Simulation summary

Within DFT-LDA, Al2NP (space group P-6m2, #187) (remark: doubtful: it includes the strain energy of another functional's geometry) is found to have a formation energy of 0.0 eV per atom.

BaSrZr2O6 (space group Cmmm, #65) was studied in GGA-PBE, where its formation energy equals -3.3 eV per atom.

Within GGA-PBE, Y3AlO6 (space group Cm, #8) is found to have a formation energy of -3.3 eV per atom.

Within GGA-PBE, rutile TiO2 (space group P42/mnm, #136) (remark: doubtful: it includes the strain energy of another functional's geometry) is found to have a formation energy of -3.0 eV per atom. When TiO2 (P42/mnm) is measured, the formation enthalpy is -943.9 kJ/mol (298 K, CODATA review of thermochemical data).

Within PET-MAD-S 1.6 (machine-learned potential), InGaNSb (space group Cm, #8) (remark: doubtful: it includes the strain energy of another functional's geometry) is found to have a formation energy of 0.0 eV per atom.

Within PET-OMat-S (machine-learned potential), GaBP2 (space group P-4m2, #115) is found to have a formation energy of -0.2 eV per atom.

Within rev-vdW-DF2, Ca2GaPb (space group Amm2, #38) is found to have a formation energy of -0.5 eV per atom.

BaPbF4 (space group R-3m, #166) was studied in GGA-PBE, where its formation energy equals -3.1 eV per atom.

SnSi5C2Ge4 (space group Cm, #8) was studied in r²SCAN, where its formation energy equals 0.2 eV per atom.

Within GGA-PBE, Tl8SeS4Te3 (space group Cmm2, #35) (remark: doubtful: it includes the strain energy of another functional's geometry) is found to have a formation energy of -0.2 eV per atom.

Within SevenNet-0 (machine-learned potential), CoCu (space group P-6m2, #187) is found to have a formation energy of 0.1 eV per atom.

Within GGA-PBE, Pt2Te2SeS (space group Pm, #6) is found to have a formation energy of -0.3 eV per atom.